DFT results

When the Nb-Fe-Al compound Nb3Fe8Al (P3m1) is calculated with r2SCAN, the max. atomic moment is 3.19 Bohr magnetons, the μ0M is 0.00 T, the Fermi-level spin polarization magnitude is 0.00 % and the energy of the lowest non-ferromagnetic order relative to the ferromagnetic state is -35 meV per magnetic atom. We ran r2SCAN+U with independent particles and HSE06's gap on iron aluminum fluoride (FeAlF5) (Immm) (gap: HSE06, wavelength: 589, thickness: 500) and found that its linear absorption coefficient at a wavelength of 589 nm is 0.00 per μm, its theoretical maximum solar cell efficiency for a film 500 nm thick is 0.0 %, its high-frequency dielectric constant ε∞ in the independent-particle approximation is 2.06 and its Abbe no. is 90.6. We ran PBEsol+DMFT at 600 K on barium manganese oxide (Ba2Mn2O5) (Imma) and found that its spectral weight on magnetic ions normalised to the total at the poorer edge of the DMFT energy gap, assigned 0 if there is no gap or a broad band sets it is 0.00 % and its DMFT average long-lived local moment per Mn atom is 3.86 Bohr magnetons. We ran HSE06 on barium indium osmium oxide (Ba2InOsO6) (Fm-3m) and found that its mean atomic volume is 13.8 Å³ per atom. When strontium palladium oxide (Sr2PdO3) (Immm) is calculated with HSE06, the calculated minimum vertical gap between the valence and conduction bands is 2.31 eV and the calculated E_gap with SO coupling is 2.04 eV. We ran r2SCAN on antiperovskite Mn3ZnN and found that its formation energy per atom is -0.36 eV atom⁻¹. We ran diffusion Monte Carlo on cohesion (with LDA's fixed nodes) on Ba(SCN)2 (C2/c) and found that its diffusion Monte Carlo cohesive energy is 5.21 eV atom⁻¹. When a (11-22) slab of barium chromium molybdenum oxide (Ba3Cr2MoO9) (P63/mmc) is calculated with r2SCAN, the surface energy σ is 1.26 J/m2. We ran HSE06 on BeSiP2 (I-42d) and found that its calculated band-gap energy is 1.87 eV. When La3Pd4Zn4 (Immm) is calculated with r2SCAN, the net magnetization is 0.00 μ_B/atom. We ran r2SCAN on Cu2ZnSiSe2S2 (C2) and found that its formation energy per atom is -0.58 eV atom⁻¹. We ran r2SCAN on LaRu4Sb12 (Im-3) and found that its net magnetization is 0.00 μ_B/atom. When BaZn(BO3)F (P-6) is calculated with r2SCAN, the bulk modulus B is 92 GPa. We ran r2SCAN+rVV10 on Rb3In2Sb3 (Cmcm) and found that its net magnetization is 0.00 μ_B/atom. When Tl2BiSbTe4 (P2/m) is calculated with r2SCAN+rVV10, the modulus of rigidity is 21 GPa and the modulus of elasticity is 53 GPa. When GdScO3 (Pnma) is measured, the volume is 12.47 Å³/atom (diffraction). When GdScO3 (Pnma) is calculated with HSE06, the mean atomic volume is 12.5 Å³ per atom.